First-principles data

GGA-PBEsol gives face-centered cubic K a mass density of 0.915 g cm⁻³. In experiments on K (Im-3m), the density is 860 kg/m³ (at STP).
GGA-PBEsol gives CdSrAs2O7 [P-1, #2] a mass density of 5.092 g cm⁻³, a mean NN distance of 1.828 Å, a lattice constant a of 5.818 Å, a unit-cell edge length b of 7.167 Å, a unit-cell parameter c of 7.451 Å and a mean Sr–neighbor distance (9 nearest neighbors) of 2.715 Å. Measurements on it find a = 5.788, b = 7.138, c = 7.477 Å (single crystal, single-crystal X-ray diffraction, on the paper's own axes).
GGA-PBE gives L12 Ni3Ti a mass density of 7.914 g cm⁻³, a mean NN distance of 2.552 Å, a lattice constant a of 3.609 Å, a mean Ti–neighbor distance (12 nearest neighbors) of 2.552 Å and a mean Ni–neighbor distance (12 nearest neighbors) of 2.552 Å.
GGA-PBE predicts that AlKGeO4 [P63, #173] has a mass density of 3.009 g cm⁻³, a mean NN distance of 1.935 Å, a lattice constant a of 5.318 Å, a unit-cell parameter c of 9.132 Å and a mean K–neighbor distance (9 nearest neighbors) of 3.033 Å.
GGA-PBEsol predicts that In4Sb3As [P-43m] has a mass density of 5.713 g cm⁻³, a mean NN distance of 2.722 Å, a lattice constant a of 6.394 Å, a mean As–neighbor distance (4 nearest neighbors) of 2.675 Å and a mean Sb–neighbor distance (4 nearest neighbors) of 2.801 Å.
GGA-PBE gives Rb2KCsI2Br2 [I-4m2, #119] a mass density of 3.182 g cm⁻³, a mean NN distance of 3.563 Å, a lattice constant a of 7.392 Å, a unit-cell parameter c of 14.45 Å, a mean Rb–neighbor distance (6 nearest neighbors) of 3.669 Å and a mean K–neighbor distance (6 nearest neighbors) of 3.638 Å.
GGA-PBEsol gives SnHfGeSiO8 [Pmmm, #47] a mass density of 6.850 g cm⁻³, a mean NN distance of 1.924 Å, a lattice constant a of 2.998 Å, a unit-cell edge length b of 6.490 Å, a unit-cell parameter c of 6.551 Å and a mean Ge–neighbor distance (6 nearest neighbors) of 1.955 Å.
GGA-PBE predicts that Au4NaK [P63mc, #186] has a mass density of 10.54 g cm⁻³, a mean NN distance of 3.002 Å, a lattice constant a of 5.684 Å, a unit-cell parameter c of 9.570 Å, a mean K–neighbor distance (16 nearest neighbors) of 3.404 Å and a mean Na–neighbor distance (16 nearest neighbors) of 3.403 Å.
PBE+D3(BJ) gives Sb4Se3S3 [P2/m] a mass density of 5.461 g cm⁻³, a mean NN distance of 2.743 Å, a lattice constant a of 6.844 Å, a unit-cell edge length b of 3.951 Å, a unit-cell parameter c of 9.488 Å and an interaxial angle β in the conventional cell of 103.6 degrees.
GGA-PBE gives LiMgCo12P8 [P-6m2] a mass density of 6.591 g cm⁻³, a mean NN distance of 2.268 Å, a lattice constant a of 6.549 Å, a unit-cell parameter c of 6.689 Å, a mean Mg–neighbor distance (12 nearest neighbors) of 2.752 Å and a mean Li–neighbor distance (12 nearest neighbors) of 2.749 Å.
GGA-PBEsol gives AlGaY2N4 [Cm, #8] a mass density of 4.784 g cm⁻³, a mean NN distance of 1.988 Å, a lattice constant a of 12.44 Å, a unit-cell edge length b of 3.488 Å, a unit-cell parameter c of 6.051 Å and an interaxial angle β in the conventional cell of 119.1 degrees.
GGA-PBEsol gives Ga2TeSSe [Cc, #9] a mass density of 4.933 g cm⁻³, a mean NN distance of 2.414 Å, a lattice constant a of 12.02 Å, a unit-cell edge length b of 6.591 Å, a unit-cell parameter c of 7.393 Å and an interaxial angle β in the conventional cell of 119.6 degrees.
GGA-PBE predicts that Ti2HfCN2 [I4mm, #107] has a mass density of 8.189 g cm⁻³, a mean NN distance of 2.120 Å and a mean Ti–neighbor distance (6 nearest neighbors) of 2.192 Å.
GGA-PBE gives rutile IrO2 a mass density of 11.32 g cm⁻³, a unit-cell parameter c of 3.189 Å and a mean Ir–neighbor distance (6 nearest neighbors) of 2.003 Å. Measurements on it find a density of 11.7 g/cm³ and a = 4.499, c = 3.155 Å (rutile).
GGA-PBE gives NiFePdCo [P31m] a mass density of 9.355 g cm⁻³, a mean NN distance of 2.558 Å, a lattice constant a of 4.528 Å, a unit-cell parameter c of 8.394 Å, a mean Fe–neighbor distance (12 nearest neighbors) of 2.593 Å and a mean Pd–neighbor distance (12 nearest neighbors) of 2.606 Å.
GGA-PBEsol predicts that Ta3W3B2P2 [Amm2, #38] has a mass density of 14.85 g cm⁻³, a mean NN distance of 2.322 Å, a lattice constant a of 3.244 Å, a unit-cell edge length b of 9.445 Å, a unit-cell parameter c of 8.601 Å and a mean Ta–neighbor distance (4 nearest neighbors) of 2.423 Å.
GGA-PBE gives Ga3InO6 [R3, #146] a mass density of 6.462 g cm⁻³, a mean NN distance of 1.975 Å, a lattice constant a of 5.189 Å, a unit-cell parameter c of 13.88 Å and a mean Ga–neighbor distance (6 nearest neighbors) of 2.040 Å.
GGA-PBEsol predicts that Al3In3Sb2P2As2 [Cm, #8] has a mass density of 4.647 g cm⁻³, a mean NN distance of 2.497 Å, a lattice constant a of 15.72 Å, a unit-cell edge length b of 4.189 Å, a unit-cell parameter c of 9.943 Å and an interaxial angle β in the conventional cell of 105.9 degrees.
GGA-PBEsol predicts that NbTaCN [P3m1, #156] has a mass density of 11.66 g cm⁻³, a mean NN distance of 2.196 Å, a mean N–neighbor distance (6 nearest neighbors) of 2.224 Å and a mean C–neighbor distance (6 nearest neighbors) of 2.190 Å.
GGA-PBEsol gives ScInGaN3 [Cm] a mass density of 5.528 g cm⁻³, a mean NN distance of 2.029 Å, a lattice constant a of 17.85 Å, a unit-cell edge length b of 3.403 Å, a unit-cell parameter c of 5.371 Å and an interaxial angle β in the conventional cell of 90.14 degrees.
GGA-PBE gives Al2In2SiO8 [C2/m, #12] a mass density of 4.978 g cm⁻³, a mean NN distance of 1.884 Å, a lattice constant a of 12.67 Å, a unit-cell edge length b of 3.003 Å, a unit-cell parameter c of 9.711 Å and an interaxial angle β in the conventional cell of 127.5 degrees.
r2SCAN meta-GGA gives In5Ag4AuSn2 [Cm, #8] a mass density of 8.896 g cm⁻³, a mean NN distance of 2.904 Å, a lattice constant a of 9.980 Å, a unit-cell edge length b of 5.660 Å, a unit-cell parameter c of 9.516 Å and an interaxial angle β in the conventional cell of 90.03 degrees.
PBE+D3(BJ) gives Ga3In9Se6TeS5 [P31m, #157] a mass density of 5.017 g cm⁻³, a mean NN distance of 2.567 Å, a lattice constant a of 6.784 Å, a unit-cell parameter c of 16.65 Å, a mean S–neighbor distance (3 nearest neighbors) of 2.536 Å and a mean Te–neighbor distance (3 nearest neighbors) of 2.810 Å.
r2SCAN meta-GGA predicts that Hg3CdSeTe3 [Cm, #8] has a mass density of 7.190 g cm⁻³, a mean NN distance of 2.769 Å, a lattice constant a of 16.95 Å, a unit-cell edge length b of 4.575 Å, a unit-cell parameter c of 7.915 Å and an interaxial angle β in the conventional cell of 117.7 degrees.